Simulation summary

formula	space group	case	functional	remark	result	experimental value
TiNb4VN6	Pmm2, no. 25	at p = 8 GPa	GGA-PBE	-	density of states within about 0.4 eV of the Fermi level 0.512 states/eV per atom	-
TaGeC2	P3m1, no. 156	P3m1 configuration, 38% heteroatomic pairs	GGA-PBE	-	density of states within about 0.4 eV of the Fermi level 0.284 states/eV per atom	-
W4SeTe7	Pm	+3.38% shear strain between [001] and [010]	r2SCAN+rVV10	-	density of states within about 0.4 eV of the Fermi level 0.244 states/eV per atom	-
Mn2FePd9	P4/mmm	on the lattice of Mn2FeNi9	GGA-PBEsol	-	density of states within about 0.4 eV of the Fermi level 0.841 states/eV per atom; spin polarisation near the Fermi level 12.31 %; largest spin moment on one atom 3.329 μB	-
WMoRuO9	P4mm	+2% biaxial strain in the (110) plane	GGA-PBE	doubtful	density of states within about 0.4 eV of the Fermi level 0.312 states/eV per atom	-
Ru4Pt2NiAl7	P4mm, no. 99	-0.8% axial strain in the [110] direction	r²SCAN	-	density of states within about 0.4 eV of the Fermi level 0.416 states/eV per atom; energy relative to the unstrained cell 0.833 meV/atom; uniaxial stress, positive in tension -2.493 GPa	-
Mn3Co6Ga2Si	I4/mmm, no. 139	-1% biaxial strain parallel to (001)	GGA-PBEsol	-	density of states within about 0.4 eV of the Fermi level 0.495 states/eV per atom; spin polarisation near the Fermi level 66.46 %; largest spin moment on one atom 2.792 μB; energy relative to the unstrained cell 1.848 meV/atom; mean in-plane stress, positive in tension -2.562 GPa	-
Sr2FeO3F	P4/nmm	+0.5% biaxial strain in the (001) plane	r²SCAN	doubtful	density of states within about 0.4 eV of the Fermi level 0.114 states/eV per atom; spin polarisation near the Fermi level -43.03 %	-
In2Al4N3Sb3	P3m1, no. 156	at p = 4 GPa	r2SCAN+rVV10	-	density of states within about 0.4 eV of the Fermi level 0.248 states/eV per atom	-
TaMoN2	P-6, no. 174	+2% axial strain in the [11-20] direction	GGA-PBEsol	-	density of states within about 0.4 eV of the Fermi level 0.456 states/eV per atom; energy relative to the unstrained cell 3.898 meV/atom; uniaxial stress, positive in tension 5.783 GPa	-
FeMnPtNi	Pmmm, no. 47	+1% biaxial strain parallel to (001)	GGA-PBE	-	density of states within about 0.4 eV of the Fermi level 0.797 states/eV per atom; largest spin moment on one atom 3.552 μB	-
TaSiC2	P3m1	P3m1 order with 38% unlike pairs	r²SCAN	-	density of states within about 0.4 eV of the Fermi level 0.283 states/eV per atom	-
HfFe6Ge6-type LuMn6Sn6	-	+2% biaxial strain parallel to (0001)	DFT-LDA	-	density of states within about 0.4 eV of the Fermi level 0.645 states/eV per atom; spin polarisation near the Fermi level -5.48 %; largest spin moment on one atom 2.054 μB; energy relative to the unstrained cell 12.11 meV/atom; mean in-plane stress, positive in tension 5.789 GPa	unstrained LuMn6Sn6 (P6/mmm): ordered moment 2.15 μB (for Mn, 2 K, neutron diffraction)
La3In4Cl	I4/mcm, no. 140	-3% biaxial strain parallel to (100)	GGA-PBEsol	-	density of states within about 0.4 eV of the Fermi level 0.430 states/eV per atom; energy relative to the unstrained cell 22.47 meV/atom; mean in-plane stress, positive in tension -4.593 GPa	-
CdBi2O6	P4_2/mnm, no. 136	lattice fixed to that of ZnBi2O6	GGA-PBEsol	doubtful	density of states within about 0.4 eV of the Fermi level 0.125 states/eV per atom	-
Zr3AlC2	P6_3/mmc, no. 194	lattice fixed to that of Ta3AlC2	GGA-PBE	-	density of states within about 0.4 eV of the Fermi level 0.391 states/eV per atom	-
Mn2CoNi	Pmmm, no. 47	at p = 4 GPa	r²SCAN	-	density of states within about 0.4 eV of the Fermi level 0.822 states/eV per atom; spin polarisation near the Fermi level -43.62 %; largest spin moment on one atom 3.381 μB	-
WMo2N3	P-3m1, no. 164	+3% biaxial strain parallel to (0001)	r²SCAN	-	density of states within about 0.4 eV of the Fermi level 0.448 states/eV per atom	-
Hf8C5	R-3m, no. 166	+2% biaxial strain parallel to (0001)	GGA-PBEsol	-	density of states within about 0.4 eV of the Fermi level 0.405 states/eV per atom; energy relative to the unstrained cell 14.21 meV/atom; mean in-plane stress, positive in tension 7.688 GPa	-
WCr7N8	P3m1	on the lattice of WMo7N8	GGA-PBE	doubtful	density of states within about 0.4 eV of the Fermi level 0.765 states/eV per atom	-
L10 CoPt	P4/mmm, no. 123	alternating spin-up and spin-down (110) planes	GGA-PBE	-	density of states within about 0.4 eV of the Fermi level 2.016 states/eV per atom; largest spin moment on one atom 1.159 μB	CoPt (P4/mmm): ordered moment 1.7 μB (for Co, on a powder)
NbWTi2O8	Pm, no. 6	-	GGA-PBEsol	-	density of states within about 0.4 eV of the Fermi level 0.425 states/eV per atom	-
FeCo6Pt7	P4/mmm, no. 123	-	WC	-	density of states within about 0.4 eV of the Fermi level 1.161 states/eV per atom; spin polarisation near the Fermi level -57.92 %; largest spin moment on one atom 2.968 μB	-
NbWV2O8	Cmm2	+2.4% biaxial strain in the (100) plane	WC	-	density of states within about 0.4 eV of the Fermi level 0.417 states/eV per atom; spin polarisation near the Fermi level 18.58 %; largest spin moment on one atom 1.571 μB	-